Computed values

Q: What does r²SCAN+U give for Y4Ni3HfO14 (R-3m)?
A: The mean atomic volume is 11.3 A^3/atom.

Task: estimate the r²SCAN result for NaB$_{12}$ (Fm$\bar{3}$m).
Answer: mean atomic volume 8.0 A^3/atom

Task: estimate the r²SCAN result for Ru$_{16}$Ge$_7$Si$_9$ (R3).
Answer: mean atomic volume 13.6 A^3/atom

Task: estimate the r²SCAN+rVV10 result for cobaltite (cobalt arsenic sulfide).
Answer: mean atomic volume 14.2 A^3/atom
When CoAsS (Pca21) is measured, the volume is 14.51 Å³/atom (diffraction).

Task: estimate the r²SCAN+rVV10 result for Hg$_2$CdZnSe$_4$ (I$\bar{4}$).
Answer: mean atomic volume 27.0 A^3/atom

Task: estimate the r²SCAN result for Mo2NH (I41/amd).
Answer: mean atomic volume 9.4 A^3/atom

Task: estimate the r²SCAN result for Ca3Sc2S5 (R-3m).
Answer: mean atomic volume 20.5 A^3/atom

Task: estimate the r²SCAN+rVV10 result for Rb$_2$MgGeTe$_4$ (C2/c).
Answer: mean atomic volume 38.5 A^3/atom

Q: What does r²SCANh give for SmHS (P6$_3$/mmc)?
A: The mean atomic volume is 16.2 A^3/atom.

Q: What does HSE06 give for Ta$_2$O$_3$Br$_3$ (Amm2)?
A: The mean atomic volume is 29.1 A^3/atom.

Task: estimate the r²SCAN result for CsNi$_3$ScHf$_2$Te$_6$ (P31m).
Answer: mean atomic volume 33.8 A^3/atom

Q: What does r²SCAN give for Be$_2$B$_2$O$_5$ (Cc)?
A: The mean atomic volume is 7.0 A^3/atom.

Q: What does r²SCAN give for Sr$_3$Ta$_2$O$_8$ (C2/c)?
A: The mean atomic volume is 15.3 A^3/atom.

Task: estimate the r²SCAN+rVV10 result for Ge$_5$P$_{12}$Se$_5$ (Pm).
Answer: mean atomic volume 22.2 A^3/atom

Q: What does r²SCAN give for Ta$_3$C$_2$N (P6$_3$/mmc)?
A: The mean atomic volume is 11.1 A^3/atom.

Task: estimate the r²SCAN+U result for alpha-GaO(OH) (Pnma) (no spin).
Answer: mean atomic volume 8.2 A^3/atom
Experimentally, GaO(OH) (Pnma) has a volume of 8.19 Å³/atom (diffraction).

Q: What does r²SCAN+rVV10 give for Mg$_2$HfN$_2$ (R$\bar{3}$m)?
A: The mean atomic volume is 13.4 A^3/atom.

Task: estimate the r²SCAN result for Be$_4$SiAs (Cmmm).
Answer: mean atomic volume 14.8 A^3/atom

Q: What does r²SCAN give for ZrNb$_2$WO$_{10}$ (P1)?
A: The mean atomic volume is 13.3 A^3/atom.

Task: estimate the r²SCAN+U result for Ni$_2$Ge$_3$O$_8$ (R$\bar{3}$m).
Answer: mean atomic volume 10.8 A^3/atom

Q: What does HSE06 give for BaZn2P2 (P-3m1)?
A: The mean atomic volume is 22.3 A^3/atom.
Measurements on BaZn2P2 (I4/mmm) find a volume of 21.37 Å³/atom (diffraction).

Task: estimate the r²SCAN+rVV10 result for CaPb$_4$Te$_5$ (I4/m).
Answer: mean atomic volume 34.0 A^3/atom

Q: What does r²SCAN give for Gd$_2$N (P$\bar{3}$m1)?
A: The mean atomic volume is 22.5 A^3/atom.

Q: What does r²SCAN give for gallium(II) oxide (GaO) (P6$_3$/mmc)?
A: The mean atomic volume is 13.0 A^3/atom.

Q: What does r²SCANh give for Bi2FeGaO6 (R3)?
A: The mean atomic volume is 12.3 A^3/atom.

Task: estimate the HSE06 result for Ta$_3$O$_6$N (Cm).
Answer: mean atomic volume 13.8 A^3/atom

Q: What does r²SCAN+rVV10 give for BaPdF$_4$ (Cmc2$_1$)?
A: The mean atomic volume is 16.0 A^3/atom.

Q: What does r²SCAN give for LaBiV2O8 (I-4)?
A: The mean atomic volume is 13.1 A^3/atom.

Q: What does r²SCAN give for marcasite-type iron diphosphide?
A: The mean atomic volume is 12.6 A^3/atom.

Task: estimate the r²SCAN result for In$_7$Se$_2$S$_6$ (Fm$\bar{3}$m).
Answer: mean atomic volume 23.6 A^3/atom

Task: estimate the r²SCAN result for CuMgHg$_2$GaTe$_5$ (C2).
Answer: mean atomic volume 31.7 A^3/atom

Task: estimate the r²SCAN result for Na2YSbO (P4/mmm).
Answer: mean atomic volume 19.7 A^3/atom